Simulation summary

Calculations on monoclinic Au<sub>3</sub>Pd<sub>7</sub>(1 1 0) (C2/m, monoclinic) (slab thickness = 7.6 Å) with DFT-r2SCAN yield an average nearest-neighbour interatomic distance of 2.730 angstrom, a slab thickness d between the centres of the outermost atoms of 6.619 angstrom and a smallest interatomic separation of 2.716 angstrom.

With DFT-r2SCAN, we obtain for hexagonal Ni<sub>6</sub>Co<sub>6</sub>FeMn (P-6, hexagonal) an electronic DOS in a window of about ±0.4 eV centered on the Fermi energy of 0.751 states/eV per atom, a near-E<sub>F</sub> spin polarization of -60.77 %, a largest on-site spin moment of 3.444 Bohr magnetons and a formation energy referenced to the P63/m phases of FeCo<sub>3</sub>Ni<sub>3</sub> and MnCo<sub>3</sub>Ni<sub>3</sub> of -1.640 meV per atom.

Calculations on tetragonal Pt<sub>2</sub>PuSi<sub>2</sub>(1 0 0) (P4/nmm, tetragonal) (slab thickness = 6.3 Å) with DFT (LDA) (remark: not the ground state) yield a calculated band gap E<sub>g</sub> of 0.00 eV.

With WC, we obtain for K<sub>Ba</sub> in cubic PtBaGe (P2<sub>1</sub>3, cubic) (25% K substitution) an electronic DOS in a window of about ±0.4 eV centered on the Fermi energy of 0.419 states/eV per atom.

With rev-vdW-DF2, we obtain for W<sub>Nb</sub> in tetragonal Al<sub>4</sub>Nb<sub>2</sub>Y (I4/mmm, tetragonal) (1 out of 8) (remark: doubtful: it includes the strain energy of another functional's geometry) a substitution energy of 0.48 eV.

With DFT (LDA), we obtain for monoclinic Sn<sub>2</sub>Zn<sub>2</sub>Sr (P2<sub>1</sub>/m, monoclinic) an electronic DOS in a window of about ±0.2 eV centered on the Fermi energy of 0.255 states/eV per atom.

With PET-OMat-S (machine-learned potential), we obtain for rhombohedral Ga<sub>2</sub>ZnRuSc<sub>4</sub>(10-10) (R-3m, rhombohedral) (slab thickness = 5.3 Å) a surface energy per unit area of 1.39 J/m².

With DFT-HSE06, we obtain for In substituting for Sn in Cu2HgSnSSe3 (Cm) (1 in 4) a substitution energy of 0.02 eV.

Calculations on a (11-20) film of SrCuAs (about 8 Å thick (on the ordered crystal's own axes)) with DFT-PBEsol yield an ionisation energy of 3.34 eV.

With DFT-r2SCAN, we obtain for hexagonal ScLaO<sub>3</sub> (P-6m2, hexagonal) a volume of 18.7 Å³/atom. In the lab, ScLaO3 (Pnma) shows a volume of 13.31 Å³/atom (diffraction).

With DFT-HSE06, we obtain for Cd<sub>V</sub> in monoclinic V<sub>2</sub>CaO<sub>5</sub> (P2<sub>1</sub>/m, monoclinic) (1 out of 8) a calculated width of the largest electronic gap close to E<sub>F</sub> of 2.243 eV, a calculated HOMO-LUMO gap of 2.243 eV, a total spin magnetic moment of the cell of 1 Bohr magnetons and a largest on-site spin moment of 0.774 Bohr magnetons.

Calculations on neutral V<sub>Th</sub> in trigonal AlPtTh (P31m, trigonal) (cell size N<sub>atoms</sub> = 54) with MS-PBEl yield an electronic DOS in a window of about ±0.4 eV centered on the Fermi energy of 0.533 states/eV per atom.